DFT results

Compound	Symmetry	Case	Method	Result	lab value
hafnium zirconium tin oxide Hf₂ZrSnO₈	Pmmm	La_{Hf} (site 1 of 2), 1 out of 4	r²SCAN	lattice constant a 3.315 Å; lattice constant b 6.882 Å; lattice constant c 6.876 Å; mean distance from the doped site to its 6 nearest neighbours 2.310 Å; change in volume per atom 4.810 %	-
Hf4ZrCN4	R3m	As substituting for N (site 4 of 4), 25% As	GGA-PBE	lattice constant a 3.315 Å; lattice constant c 42.23 Å; mean distance from the doped site to its 6 nearest neighbours 2.731 Å; change in volume per atom 12.16 %	-
triclinic KIO3	P1	Si substituting for I (site 4 of 4), 12.5% Si	GGA-PBE	lattice constant a 7.761 Å; lattice constant b 7.745 Å; lattice constant c 7.760 Å; mean distance from the doped site to its 3 nearest neighbours 1.584 Å; change in volume per atom -0.009 %	-
InSb (indium(III) antimonide)	-	slab model of the (110) surface, ca. 9 Å thick	GGA-PBE	lattice constant a 4.687 Å; lattice constant b 6.629 Å; mean distance to the nearest neighbour 2.857 Å; height between the outermost atoms 7.670 Å	-
In2Al2P3As	Cm	under +0.5% of biaxial strain in the (001) plane (on the ordered crystal's own axes)	GGA-PBEsol	lattice constant a 13.44 Å; lattice constant b 4.070 Å; lattice constant c 6.975 Å	-
palladium platinum sulfide PdPtS₂	Pmm2	-	GGA-PBEsol	lattice constant a 3.474 Å; lattice constant b 6.083 Å; lattice constant c 6.945 Å; density 8.272 g/cm³; mean distance to the nearest neighbour 2.306 Å; shortest distance between two atoms 2.304 Å	-
YCo2Ge2	I4/mmm	-	GGA-PBEsol	lattice constant a 3.902 Å; lattice constant c 10.02 Å	a = 3.97, c = 10.06 Å (ThCr2Si2-type tetragonal, 300 K, powder x-ray diffraction)
W-Mo-Cu-Al compound WMoCuAl₅	P4/mmm	Co_{Cu}, 1 out of 4	GGA-PBE	lattice constant a 3.783 Å; lattice constant c 8.249 Å; mean distance from the doped site to its 12 nearest neighbours 2.702 Å; change in volume per atom -0.186 %	-
TiSiC2	P3m1	P substituting for C (site 6 of 6), 1 in 18	GGA-PBEsol	lattice constant a 3.192 Å; lattice constant c 16.14 Å; mean distance from the doped site to its 4 nearest neighbours 2.318 Å; change in volume per atom 2.532 %	-
ordered Ba₀.₅Sr₀.₅TiO₃	P4mm	Na_{Sr}, 1 out of 4	GGA-PBE	lattice constant a 3.929 Å; lattice constant c 8.384 Å; mean distance from the doped site to its 12 nearest neighbours 2.853 Å; change in volume per atom 1.090 %	-
cubic aluminum antimonide	-	-	DFT-LDA	lattice constant a 6.099 Å; density 4.355 g/cm³; mean distance to the nearest neighbour 2.641 Å; mean distance from Al to its 4 nearest neighbours 2.641 Å	a = 6.14 Å (300 K), density 4.26 g/cm³ (300 K)
MgS	P63mc	-	r²SCAN	lattice constant a 4.015 Å; lattice constant c 13.00 Å	-
magnesium zinc oxide MgZn₂O₃	P2₁	Sb_{Mg}, 1 out of 4	GGA-PBE	lattice constant a 3.323 Å; lattice constant b 5.452 Å; lattice constant c 8.686 Å; mean distance from the doped site to its 4 nearest neighbours 2.218 Å; change in volume per atom 4.449 %	-
ordered In₀.₂₅Al₀.₇₅As	R3m	Sn_{As} (site 4 of 4), with 6.25% tin	GGA-PBE	lattice constant a 4.129 Å; lattice constant c 41.12 Å; mean distance from the doped site to its 4 nearest neighbours 2.702 Å; change in volume per atom 1.355 %	-
ordered TaWGe₀.₅Si₃.₅	Cm	-	r²SCAN	lattice constant a 7.998 Å; lattice constant b 4.613 Å; lattice constant c 9.195 Å	-
ordered Hf₁.₅Ti₀.₅CN	P4mm	Se_{N} (next to 2 Hf and 4 Ti), 1 out of 8	GGA-PBE	lattice constant a 3.246 Å; lattice constant c 9.248 Å; mean distance from the doped site to its 6 nearest neighbours 2.522 Å; change in volume per atom 3.964 %	-
MgYAg	P31m	-	r²SCAN	lattice constant a 7.611 Å; lattice constant c 4.211 Å	-
strontium titanium ruthenium oxide Sr₂TiRuO₆	P4/mmm	-	GGA-PBE	lattice constant a 5.610 Å; lattice constant c 3.887 Å	-
Fe₂TeO₆ (iron tellurate)	P4₂/mnm	-	GGA-PBEsol	lattice constant a 4.435 Å; lattice constant c 8.986 Å	a = 4.601, c = 9.081 Å (powder, diffraction)
wurtzite aluminum arsenide	-	Ge_{As}, 1 out of 24	GGA-PBEsol	lattice constant a 4.005 Å; lattice constant c 6.588 Å; mean distance from the doped site to its 4 nearest neighbours 2.437 Å; change in volume per atom 0.215 %	-
Ca2NH	P-3m1	-	GGA-PBEsol	lattice constant a 3.461 Å; lattice constant c 6.073 Å	-
Cd₃Hg₃S₅Se	P3m1	Al_{Hg} (site 2 of 3), 1 out of 9	GGA-PBEsol	lattice constant a 4.177 Å; lattice constant c 20.29 Å; mean distance from the doped site to its 4 nearest neighbours 2.303 Å; change in volume per atom -0.781 %	-
rubidium cadmium scandium nitride RbCdScN₂	Pmm2	Cs_{Rb}, 1 out of 6	r²SCAN	lattice constant a 4.016 Å; lattice constant b 4.016 Å; lattice constant c 6.698 Å; mean distance from the doped site to its 6 nearest neighbours 3.230 Å; change in volume per atom 1.016 %	-
Ag3Sb	Pmm2	Cd substituting for Ag (site 3 of 3), 4.17% Cd	GGA-PBE	lattice constant a 3.258 Å; lattice constant b 4.766 Å; lattice constant c 5.234 Å; mean distance from the doped site to its 12 nearest neighbours 3.093 Å; change in volume per atom 0.813 %	-